According to r2SCAN, GaAuP₂S₆ (space group R3) has an E_form of -0.34 eV per atom. According to r2SCAN, LuSr₂AsO₆ (space group C2/m) has a magnetization M of 0.00 μB/atom. At the G0W0@r2SCAN level, KHSO₄ (space group P2₁2₁2₁) shows a calculated E_g,dir − E_g (G0W0, no excitonic effects) of 0.05 eV. At the r2SCAN+U level, Cr₂O₅P (space group C2/c) shows a largest atomic magnetic moment of 3.09 μB, a μ_0M of 0.00 T and an energy change from FM to the most stable non-FM ordering of -111 meV per magnetic atom. According to r2SCAN+rVV10, layered perovskite VSr₂O₄ (remark: the magnetic order is undecided) has a magnetization M of 0.14 μB/atom. According to r2SCAN, PtNaSi₃ (space group I4mm) has a Si p partial density of states at the Fermi level of 0.226 per eV per atom of any kind. Experiment gives BaEu2NiO5 (Immm) a volume of 14.24 Å³/atom (diffraction). At the r2SCAN+U level, BaEu2NiO5 (space group Immm) shows an atomic volume of 14.2 Å³/atom. According to HSE06, InLuSe₂ (space group R3̄m) has a calculated E_gap of 0.97 eV.